Computed values

formula	space group	case	lab value	theory	remark	result
AlC2Mn4Sn	No. 187	(11-20) facet, 5.9 Å thick film	-	r2SCAN	not the ground state	density of states within about 0.2 eV of the Fermi level 0.452 states/eV per atom; spin polarisation near the Fermi level -19.98 %; largest spin moment on one atom 3.144 μB
Sr3SSe2	P-3m1	-	-	vdW-DF3-opt1	doubtful: it includes the strain energy of another functional's geometry	formation energy -2.25 eV/atom
S8V5	No. 12	vanadium-site Zn (Zn_V) (site 1 of 3), 1-in-10 replacement	-	LDA	doubtful: it includes the strain energy of another functional's geometry	substitution energy 1.78 eV
Mo5Se8Te2	-	neutral Te-on-Se antisite (site 4 of 8) in a sheet, 30-atom cell	-	r2SCAN	doubtful	electron affinity 3.86 eV
AuCuSn	No. 216	(110) facet, 4.3 Å thick film	-	r2SCAN	-	work function 4.33 eV
Al5Ni2Ti	No. 10	Al-site Ga (Ga_Al) (site 3 of 4), 1-in-20 replacement	-	PET-MAD-S 1.6 (machine-learned potential)	-	substitution energy 0.05 eV
GeSc	No. 62	-	-	optB88-vdW	-	density of states within about 0.4 eV of the Fermi level 0.525 states/eV per atom
OPb	No. 186	-	-	r2SCAN	-	electron effective mass 0.54 m_e
Ge3In2N8Zn3	No. 35	N-site C (C_N) (next to 1 In and 3 Zn), 1-in-16 replacement	-	HSE06	-	density of states within about 0.4 eV of the Fermi level 0.071 states/eV per atom
S3SeSnW	No. 44	(110) facet, 15.3 Å thick film	-	r2SCAN	-	density of states within about 0.2 eV of the Fermi level 0.325 states/eV per atom
I3K2Rb	No. 164	-	-	r2SCAN	-	formation energy -1.83 eV/atom
FeGeTa	No. 186	Ta-site Mo (Mo_Ta), 1-in-12 replacement	-	r2SCAN	-	density of states within about 0.4 eV of the Fermi level 0.466 states/eV per atom; spin polarisation near the Fermi level -33.82 %; net spin moment of the cell 18.61 μB; largest spin moment on one atom 1.931 μB
Al3La3Si2Zn	No. 189	(10-10) facet, 18.7 Å thick film	-	HISS	-	density of states within about 0.2 eV of the Fermi level 0.251 states/eV per atom
MnFe4Ge3	Im-3m	-	-	r2SCAN	doubtful	volume 12.4 Å³/atom
NbRh	No. 123	Nb-site In (In_Nb), 25% In doping	-	HSE06	-	density of states within about 0.4 eV of the Fermi level 0.542 states/eV per atom
C3Hf5N4Zr2	No. 8	N-site S (S_N) (site 3 of 4), 1-in-12 replacement	-	MACE-MPA-0 (machine-learned potential)	-	substitution energy 1.73 eV
GeSi13	No. 146	neutral interstitial H (H_i), 28-atom supercell	-	HSE06	-	computed widest gap near the Fermi level 1.003 eV; computed gap between filled and empty levels 0.000 eV
Be2Hf	P6/mmm	-	-	TM	-	computed band gap 0.00 eV
BaCoO6SrW	No. 216	neutral vacancy on the Sr sublattice (V_Sr), 40-atom supercell	-	PBEsol	not the ground state	density of states within about 0.4 eV of the Fermi level 0.376 states/eV per atom; spin polarisation near the Fermi level -78.60 %; net spin moment of the cell 14 μB; largest spin moment on one atom 2.768 μB
Rb2AsOF5	I4mm	(100) surface, 5.9 Å film	-	HSE06	-	ionization potential 7.28 eV
BRh3Zr	No. 221	-	-	PBEsol+DMFT	-	largest lasting moment of a d shell in the paramagnet 0.000 μB; largest instantaneous moment of a d shell 1.211 μB
MgRh6W	No. 123	neutral vacancy on the Rh sublattice (V_Rh) (site 1 of 2), 32-atom supercell	-	HSE06	-	density of states within about 0.4 eV of the Fermi level 0.555 states/eV per atom
Cu3Nb2O8	No. 2	-	ordered moment 0.69 μB (triclinic, polar helicoidal magnetic phase, powder, for Cu, 1.6 K)	TM	not the ground state	largest spin moment on one atom 0.598 μB
PRhTa	No. 157	-	-	HSE06	doubtful: the average over energy may be far from the value at the Fermi level itself, and can even change the other way	density of states within about 0.4 eV of the Fermi level 0.380 states/eV per atom